Computed values

crystal; symmetry; system; method; V/N [A^3/atom]; lab value
trigonal Cs2AgRhCl6; P-3m1; ε_biax = -1% in the (10-10) plane; PBEsol; 28; -
W3N2; R-3c; -; r²SCAN; 11; -
Zn3S2Te; I-4m2; -1% uniaxial strain along [001]; Stillinger-Weber (force field); 23; -
tetragonal Li4CuSi; P4/mmm; -; r2SCAN+SOC; 19; -
MgZnGeO4; Imma; -; r²SCAN; 10; -
L12 Pt3In; Pm-3m; -; PET-OMAD-S (machine-learned potential); 16; volume = 15.86 Å³/atom (diffraction)
tetragonal Cs5AuO2Se; P4/mmm; -; r2SCAN+D4; 37; -
cubic PdCu4Sn; F-43m; -; r²SCAN; 14; -